InTe2 (#63) was studied in HSE06+D3(BJ), where its formation energy per atom equals -0.26 eV per atom.

Within DFT (PBEsol), ScAgHfS4 (#74) (uniaxial strain ε = -2% along [010]) is found to have a theoretical band gap of 0.53 eV.

Within PET-MAD-S 1.6 (machine-learned potential), MgZrN2 (#156) is found to have a VRH shear modulus G of 72.21 GPa, a Young's modulus (Voigt–Reuss–Hill average) of 188.9 GPa, a c11 of 318.5 GPa, a c12 of 111.0 GPa, a c13 of 68.03 GPa and a c33 of 345.2 GPa.

Within DFT (PBEsol), FeIr2 (#12) (120° spin-spiral state) is found to have a mean nearest-neighbour distance of 2.581 Å.

BaV3O8 (#12) (under biaxial strain of -1% in the (001) plane) was studied in r2SCAN meta-GGA, where its V/N equals 14.9 Å³/atom.

Ti2CrIr2NiAl2 (#115) was studied in PET-OMat-S (machine-learned potential), where its VRH shear modulus G equals 76.84 GPa, its Young's modulus (Voigt–Reuss–Hill average) equals 203.6 GPa, its c11 equals 321.5 GPa, its c12 equals 91.98 GPa, its c13 equals 165.5 GPa and its c33 equals 254.8 GPa.

Within MS1, ZrPd2Cu (#139) (under biaxial strain of -3% in the (110) plane) is found to have a density of states within about 0.2 eV of the Fermi energy of 0.375 states/eV per atom and a mean magnitude of the group velocity on the Fermi surface of 5.293 10⁵ m/s.

AgCNTe (Pnnm) was studied in DFT-LDA, where its orientationally averaged effective hole mass (harmonic average) equals 0.449 m0.

Within DD-r2SCANH, InS (P63/mmc) (at 2 GPa) is found to have a theoretical band gap of 2.10 eV. In the lab, InS (β, orthorhombic, Pnnm) at ambient pressure shows a band gap of 2.07 eV (indirect).

Within DFT (PBEsol), Sr3Sc2O6 (#139) (shear strain of +2.25% between the [100] and [001] directions) is found to have an orientationally averaged effective hole mass (harmonic average) of 1.257 m0, a ΔE vs. the undeformed cell of 1.120 meV atom⁻¹ and a shearing stress (τ) of 1.079 GPa.

Within rigid-ion Morse (force field), X2-Sc2SiO5 (under biaxial strain of +0.75% in the (001) plane) is found to have a V/N of 12.2 Å³/atom.

SrCuAs (#194) was studied in PET-OMAD-S (machine-learned potential), where its V/N equals 21.7 Å³/atom.

Na2PbSiSe4 (#121) was studied in HSE06 hybrid DFT, where its theoretical band gap equals 1.27 eV.

Within DFT (PBEsol), Ca3ScAu4 (#123) (under biaxial strain of -4.5% in the (001) plane) (remark: doubtful) is found to have a ΔE vs. the undeformed cell of 26.11 meV atom⁻¹.

corundum-type In2O3 (R-3c) (+2.25% shear strain between [1-100] and [11-20]) was studied in DD-RSH-CAM, where its theoretical band gap equals 3.56 eV. In experiments on unstrained In2O3 (corundum type, R-3c), the band gap is 3.0 eV (approximate).

Nb3Te (#223) was studied in PET-OMAD-S (machine-learned potential), where its V/N equals 17.9 Å³/atom.

Fe7InN2 (#123) was studied in SCAN (remark: doubtful), where its V/N equals 11.4 Å³/atom.

Within B1WC, Hf2RuPdP2 (#115) is found to have a theoretical band gap of 1.44 eV.

Zr2Au2Al3Ga (#69) was studied in DFT (PBEsol), where its formation energy per atom equals -0.60 eV per atom.

NbRe2Se2Te4 (#156) was studied in HSE06 hybrid DFT (remark: doubtful: it includes the strain energy of another functional's geometry), where its formation energy per atom equals -0.25 eV per atom.

Within SevenNet-0 (machine-learned potential), YCuPb (#194) is found to have a c44 of 22.82 GPa, a Poisson's ratio ν_H in the Hill approximation of 0.367, a longitudinal sound velocity v_l (polycrystalline) of 3.249 km/s, a polycrystalline transverse sound velocity of 1.488 km/s and a θ_D from the mean sound velocity of 176.1 K.

Mo2NiPt (#25) (P = 2 GPa) was studied in SOGGA11, where its density of states within about 0.2 eV of the Fermi energy equals 0.839 states/eV per atom and its mean magnitude of the group velocity on the Fermi surface equals 3.244 10⁵ m/s.

Ru2Hf2C3 (#12) was studied in DFT (PBEsol), where its density of states within about 0.2 eV of the Fermi energy equals 0.509 states/eV per atom.

Within r2SCAN+D3(BJ), C5H8F4N2O (C2/c) (at 0.5 GPa) (remark: without LO-TO splitting) is found to have a highest-frequency Γ mode without LO–TO splitting of 3124 cm⁻¹.

PtNi4 (#139) was studied in SevenNet-l3i5 (machine-learned potential), where its bulk modulus B_0 equals 231 GPa.

Within r2SCAN meta-GGA, TaNbZn4Tl2 (#123) is found to have a lattice parameter a of 4.122 Å, a c-axis lattice parameter of 16.09 Å, a mass per unit volume of 11.47 g cm⁻³, a mean nearest-neighbour distance of 2.875 Å, a shortest center-to-vertex distance in the Ta coordination polyhedron of 2.871 Å and a maximum first-shell Ta–neighbour separation r_max of 2.915 Å.

Within r2SCAN+D3(BJ), N3Cl (#36) (P = 4 GPa) is found to have an electron effective mass m* of 1.13 m0.

Within r2SCAN meta-GGA, CSi5 (C222) (+3% biaxial strain in the (010) plane) is found to have a theoretical minimum vertical band gap of 0.152 eV.

SnI4 (#121) was studied in N12-SX, where its theoretical minimum vertical band gap equals 2.697 eV. When SnI4 (Pa-3) is measured, the optical gap is 2.6 eV (film, UV-vis absorption).

Within r2SCAN meta-GGA, Sn2Ge2SeSTe2 (#6) is found to have a theoretical band gap of 0.47 eV.

Within BEEF-vdW, U3O8 (#162) is found to have a magnetization M of 0.18 μB per atom.

Zn3SSe2 (#156) was studied in AM05, where its orientationally averaged effective hole mass (harmonic average) equals 0.325 m0.